HSE06 hybrid DFT gives PbInZn₄Hf₆ (I4/mmm, No. 139) (ε_biax = +3% in the (001) plane) an average volume per atom of 20.0 A^3/atom.
PET-OMat-S (machine-learned potential) predicts that Al₄NiCo₅Nb₂ (I4/mmm, No. 139) has a bulk modulus of 180 GPa.
rev-vdW-DF2 gives ordered SnTaSe₃.₅Te₀.₅ (Pm, No. 6) a ΔH_f of -0.46 eV per atom.
TASK gives Ga₂BPAs₂ (Imm2, No. 44) (ε_biax = +1% in the (001) plane) a m_h* (harmonic average over directions) of 0.197 m_0.
vdW-DF2 gives Co₃Mn (P4/mmm, No. 123) a ΔH_f of 0.03 eV per atom.
WC gives MgCd3SSe3 (P3m1) (remark: doubtful: it includes the strain energy of another functional's geometry) a ΔH_f of -0.74 eV per atom.
HSE12s predicts that ordered Cd₀.₃₇₅Hg₀.₆₂₅O (P1, No. 1) has a computed E_g of 1.74 eV.
DFT (PBEsol) gives Hg₃PbSSe₃ (P3m1, No. 156) a m_h* (harmonic average over directions) of 0.301 m_0.
HSEsol predicts that C2H6N10O2 (P-1) (remark: doubtful) has a m_h* (harmonic average over directions) of 3.943 m_0.
PET-OMat-S (machine-learned potential) predicts that ZnLi₄Hf (F4̄3m, No. 216) has an isotropic aggregate V_P of 3.691 km/s, a transverse wave speed c_T in a polycrystalline solid of 2.012 km/s and a Debye temperature from elastic constants of 264.5 K.
DFT (PBEsol) gives Ag₅SbS₄ (C2/m, No. 12) (uniaxial strain ∥ [100]: -1%) an average volume per atom of 19.2 A^3/atom. When unstrained Ag5SbS4 (Cmc21) is measured, the volume is 20.80 Å³/atom (diffraction).
r2SCAN meta-GGA predicts that PbSiP₂ (I4̄2d, No. 122) has a D_calc of 5.449 g/cm^3, an avg. NN distance r_NN of 2.426 Å, a lattice parameter along the a axis of 6.690 Å, a unit cell dimension c of 8.095 Å and a mean distance d_avg of the 4 nearest atoms from the Pb site of 2.977 Å.
optB86b-vdW+SOC predicts that SnPt₂Mn (Fm3̄m, No. 225) has a density of states within about 0.2 eV of the Fermi energy of 0.544 states/eV per atom, a maximum atom-resolved spin moment of 3.756 μB and a maximum on-site orbital magnetic moment (absolute value) of 0.020 μB.
PET-MAD-S 1.6 (machine-learned potential) gives magnesium fluorotitanate (P3̄1c, No. 163) a min. optical phonon freq. at Γ (imag. as negative) of 106.7 cm^-1.
r2SCAN meta-GGA predicts that W₄NbSi₃C₈ (P3m1, No. 156) has a ΔH_f of 0.26 eV per atom.
r2SCAN meta-GGA predicts that V5CrFe4 (P4/mmm) (remark: doubtful) has a bulk modulus of 111 GPa.